Simulation summary

According to r2SCAN+D4, Cd₆TeS₃Se₂ in Cm, #8 ((001) plane strained biaxially by +1%) has a calculated Eg of 0.98 eV.

According to DFT-r2SCAN, PbOsPAs in P3m1, #156 has a mean atomic volume of 24.8 A^3/atom.

According to rev-vdW-DF2, Au₂ZnSnTe₄ in I4̄2m, #121 has an electronic density of states near the Fermi level (within about 0.2 eV) of 0.198 states/eV per atom.

According to DFT-r2SCAN, lutetium tantalate in Cmmm, #65 has a hole conductivity effective mass (directional harmonic mean) of 2.181 m0.

According to SevenNet-l3i5 (machine-learned potential), In₄AlGa₃P₆As₂ in Pm, #6 ((001) plane strained biaxially by -2.4%) has a mean atomic volume of 23.5 A^3/atom.

At the DFT-PBE level, TiTaAl₄ in Amm2, #38 shows an electronic density of states near the Fermi level (within about 0.2 eV) of 0.575 states/eV per atom.

According to DFT-PBE, WTiO₄ in P4̄2₁m, #113 ((001) plane strained biaxially by +1.5%) (remark: doubtful: the average over energy may be far from the value at the Fermi level itself, and can even change the other way) has an electronic density of states near the Fermi level (within about 0.4 eV) of 0.462 states/eV per atom.

According to DFT-PBE, Fe2PtNiB2 in Fmm2 has a net magnetization of 0.74 μB/atom.

At the rVV10 level, simple cubic Bi in Pm-3m shows a mean atomic volume of 35.6 A^3/atom. In the lab, Bi (R-3m) shows a volume of 34.99 Å³/atom (4 K, diffraction).

At the RPBE level, Cu₂InAlO₄ in P3̄m1, #164 shows a calculated direct band gap of 1.152 eV.

According to DFT-PBE, Pt₄Co₂Ge₃ in Amm2, #38 ((001) plane strained biaxially by +1%) has a mean atomic volume of 14.7 A^3/atom.

According to HSE06@PBE, pyrargyrite silver thioantimonite in R3c, #161 has a calculated Eg of 1.23 eV. Experimentally, it has a band gap of 1.9 eV (approximate).

At the DFT-PBEsol level, CuSbC₂O₆ in R3̄, #148 (external pressure of 3 GPa) shows a ΔV/V0 of -3.107 %.

According to rev-vdW-DF2, rock-salt titanium mononitride in Fm3̄m, #225 ([111] axis strained by +1.5%, remaining dimensions unchanged) has an electronic density of states near the Fermi level (within about 0.2 eV) of 0.430 states/eV per atom, a mean carrier speed at the Fermi energy of 6.905 10⁵ m/s, a strain energy per atom of 3.314 meV/atom and a uniaxial stress (tension positive) of 7.386 GPa.

According to rev-vdW-DF2, W₂Zr₂S₅Se₃ in P3m1, #156 (remark: doubtful: it includes the strain energy of another functional's geometry) has a formation energy per atom of -1.04 eV/atom.

According to PBEsol+D3(BJ)-ATM, ordered Zr₀.₅Ti₀.₅O₂ in I4̄m2, #119 (remark: without LO-TO splitting) has a maximum zone-center phonon frequency (no LO-TO splitting) of 667 1/cm. As measured, Zr0.5Ti0.5O2 (alloy, Pbcn) has a highest zone-centre phonon of 799 cm⁻¹ (Raman spectroscopy).

According to DFT-r2SCAN, MgCd₂ZnO₄ in P3m1, #156 has an average electron effective mass of 0.17 m0.

According to DFT-PBE, MoRh₅ in Cm, #8 has an electronic density of states near the Fermi level (within about 0.2 eV) of 1.073 states/eV per atom.

At the PBE+U level, K₂NaMn₂F₇ in I4/mmm, #139 shows a formation energy per atom of -2.96 eV/atom.

At the DFT-PBE level, Ti4TaGa4Al in C2/m (-1% uniaxial strain along [001]) shows a mean atomic volume of 16.0 A^3/atom.

At the SCAN level, ZrCu₂Ag in Fm3̄m, #225 shows an electronic density of states near the Fermi level (within about 0.2 eV) of 0.655 states/eV per atom and a mean carrier speed at the Fermi energy of 4.404 10⁵ m/s.

At the DFT-PBE level, LaBiSc₂O₆ in P3m1, #156 (external pressure of 2.5 GPa) shows a hole conductivity effective mass (directional harmonic mean) of 1.669 m0.

At the DFT-r2SCAN level, ZnAl₂PbO₆ in P6̄m2, #187 shows a mean atomic volume of 11.5 A^3/atom.

At the BLYP level, molybdenum disilicide in Fm3̄m, #225 shows an electronic density of states near the Fermi level (within about 0.2 eV) of 0.860 states/eV per atom, a mean carrier speed at the Fermi energy of 3.641 10⁵ m/s and a structural energy difference relative to the P6222 form of 552.8 meV/atom.